PBE predicts that InGa₂AlP₄ in Cm has a shortest P–neighbor distance in the first coordination shell of 2.360 Å and a longest P–X distance (X = first-shell neighbor) of 2.563 Å.

GW (G₀W₀@PBE) predicts that β-cristobalite SiO2 in I-42d (-0.5% biaxial strain in the (001) plane) has a calculated smallest direct gap of 8.872 eV. In experiments on unstrained SiO2 (P42/mnm), the optical gap is 8.75 eV (single crystal, 290 K, optical absorption threshold).

PW91 predicts that GaAlP₂ in P3m1 (at a pressure of 1 GPa) has a lowest optical phonon frequency at Γ (imaginary shown as negative) of 89.40 cm⁻¹.

HSE06@PBE predicts that tantala in Cmmm ((100) in-plane biaxial strain of +0.5%) has a calculated energy gap of 4.0 eV. As measured, unstrained Ta2O5 (phase not stated) has a band gap of 4.0 eV (approximate).

PBEsol gives lithium bismuthate in R3̄c (at a pressure of 4 GPa) a V/N of 12 Å³/atom.

PBE+D3(BJ) predicts that LiAgF₂ in R3̄m (-3% [11̄00] uniaxial strain, lateral dimensions fixed) has a conduction-band effective mass of 1.05 mₑ.

PBE predicts that InGaAl₂P₄ in Pm has a mean bond length between the P site and its 4 nearest neighbours of 2.433 Å.

PET-OMAD-S (machine-learned potential) gives rock-salt titanium mononitride ((001) in-plane biaxial strain of -3%) a lowest optical phonon frequency at Γ (imaginary shown as negative) of 488.7 cm⁻¹.

PBEsol predicts that Pd₃Nb₂Se₈ in Pbam ((001) in-plane biaxial strain of -2%) has a calculated energy gap of 0.4 eV.

PET-OMat-S (machine-learned potential) gives Ti₅Nb₂N₇ in C2/m (C2/m chemical order, 38% hetero-pairs) a V/N of 10 Å³/atom.

LDA predicts that AlInAs₂ in P3̄m1 (at a pressure of 3 GPa) has a D(E) averaged from about 0.2 eV below to about 0.2 eV above EF of 0.454 states/eV per atom.

PET-OMat-S (machine-learned potential) gives FePd₉ in P6̄m2 a compression modulus of 157 GPa.

PBE predicts that Ti₂RuCu in P4mm has a D(E) averaged from about 0.2 eV below to about 0.2 eV above EF of 0.981 states/eV per atom and a mean Fermi velocity ⟨vF⟩ of 2.583 10⁵ m/s.

GLLB-SC predicts that GeSe in P63mc (at 2 GPa) has a harmonic average of the effective mass of holes over crystal directions of 0.305 mₑ.

LDA gives MgSn5O6 in Cm (at 5 GPa) a calculated energy gap of 0.3 eV.

PBEsol predicts that SnO2 in P3121 (remark: without LO-TO splitting) has a highest phonon wavenumber at q = 0 (without LO–TO splitting) of 752 cm⁻¹. In the lab, SnO2 (rutile, P42/mnm) shows a highest zone-centre phonon of 777 cm⁻¹ (single crystal, B2g mode).

GFN1-xTB (tight binding) predicts that zinc-blende gallium(III) arsenide in F4̄3m (at a pressure of 3 GPa) has a V/N of 23 Å³/atom. Experiment gives GaAs (F-43m) at ambient pressure a volume of 22.59 Å³/atom (diffraction).

MACE-MPA-0 (machine-learned potential) gives chromium gallium carbide MAX phase (ε_[11̄00] = +1.5%, uniaxial) a V/N of 11 Å³/atom.

r²SCAN predicts that hemimorphite (H₂Zn₂SiO₅) has a conduction-band effective mass of 0.42 mₑ.

PBEsol gives Fe₂CoNi₅ in Pmmm a compression modulus of 226 GPa.

PBE predicts that filled skutterudite LaFe₄P₁₂ has a unit cell dimension a of 7.822 Å. In experiments on it, a = 7.831 Å (powder X-ray diffraction).

GLLB-SC predicts that W₃MoS₂Se₆ in P3m1 (remark: doubtful) has a conduction-band effective mass of 0.74 mₑ.

PBE predicts that InCuGa₂O₄ in P6̄m2 ((101̄0) in-plane biaxial strain of +1.6%) has a V/N of 13 Å³/atom.

PBE predicts that SnHfO4 in Cmmm has a calculated density of 7.882 g/cc, an avg. NN distance rNN of 2.093 Å, a unit cell dimension a of 6.847 Å, a length of lattice vector b of 6.897 Å, a unit-cell edge length c of 3.223 Å and a mean bond length between the Hf site and its 6 nearest neighbours of 2.091 Å.

r²SCAN predicts that SnSi₁₁ in C222 ((001) in-plane biaxial strain of -0.8%) has a longest Sn–X distance (X = first-shell neighbor) of 2.833 Å and a relative change in the (001) interplanar spacing of 0.381 %.

PBEsol predicts that nickel(II) oxide in R3̄m ([11̄00]–[0001] shear strain: +1.8%) has a highest spin moment of any atom of 1.263 Bohr magnetons, a strain energy of 0.906 meV/atom and a shear stress of 1.852 GPa. In experiments on unstrained NiO (rhombohedral, R-3m), the ordered moment is 2 μB (for Ni, neutron diffraction).

PBE+D3(BJ) predicts that Cd₂I₃Cl in R3̄m ((0001) in-plane biaxial strain of -0.8%) has a strain energy of 0.901 meV/atom and a mean in-plane normal stress in the tension-positive convention of -0.437 GPa.

PBEsol predicts that LaBiAl₂O₆ in P4/nbm has a calculated energy gap of 2.9 eV.

GW (G₀W₀@LDA) predicts that cubic SrZrO3 in Pm-3m has a calculated smallest direct gap of 5.480 eV.

PET-OMat-S (machine-learned potential) gives Pb₂HgSe₃ in P3̄m1 a single-crystal elastic constant C11 of 51.56 GPa, a single-crystal elastic constant C12 of 37.14 GPa, a single-crystal elastic constant C13 of 38.65 GPa, a single-crystal elastic constant C33 of 59.94 GPa and a single-crystal elastic constant C44 of -9.37 GPa.

PBEsol gives an ultrathin sheet of W₂Se₃O a calculated smallest direct gap of 1.960 eV.

Stillinger-Weber (force field) predicts that Cd₃SeTe₂ in Imm2 (in the Hg₃SeTe₂ lattice) has a compression modulus of 46 GPa.